DFT results

hexagonal CsYO2 in P6_3/mmc
functional: LAK
remark: doubtful: it includes the strain energy of another functional's geometry
ΔEf: -2.95 eV atom⁻¹

tetragonal Ti3Ga in I4/mmm
functional: CHGNet 0.3.0 (machine-learned potential)
average volume per atom: 16.4 Å^3/atom
experiment: Ti3Ga (P63/mmc): volume 16.54 Å³/atom (diffraction)

tetragonal ordered Sn0.125Ge0.125Si0.75 in P-42m, +2.4% biaxial strain in the (001) plane
functional: r2SCAN meta-GGA
min. optical phonon freq. at Γ (imag. as negative): 92.05 cm⁻¹

orthorhombic ordered Cd0.6Hg0.4Te in Imm2
functional: rev-vdW-DF2
calculated E_gap: 0.00 eV